DFT results

| Crystal | Symmetry | Case | expt. | Functional | Theoretical minimum direct energy gap [eV] |
|---|---|---|---|---|---|
| B6N5P | R32 | - | - | GLLB-SC | 3.472 |
| rutile HfO2 | P42/mnm | - | HfO2 (monoclinic, P21/c): smallest direct gap 5.61 eV (powder, 300 K, diffuse reflectance) | LAK | 4.698 |
| aluminum antimonide | - | - | smallest direct gap 2.22 eV (300 K, optical) | GW (G0W0@PBEsol) | 1.970 |
| Zn3HgSe4 | Pm | -1.5% biaxial strain in the (010) plane | - | HSE06@PBE | 1.613 |